Ti₂Zr₃Hf₂N₇ [No. 12], -3% uniaxial deformation along [001] / GGA-PBE / computed band gap: 0.00 eV
Al₄PSb₃ [No. 25] / SCAN / computed band gap: 0.88 eV
3R-MoSe₂ [No. 160] / r2SCAN0 / computed band gap: 1.97 eV [experiment: MoSe2 (3-layer polytype, R3m): optical gap 1.51 eV (nanostructure, 2 layers, photoluminescence)]
Zr₂PbBaO₆ [No. 25], +1.6% [001] uniaxial strain, lateral dimensions fixed / GGA-PBEsol / computed band gap: 3.38 eV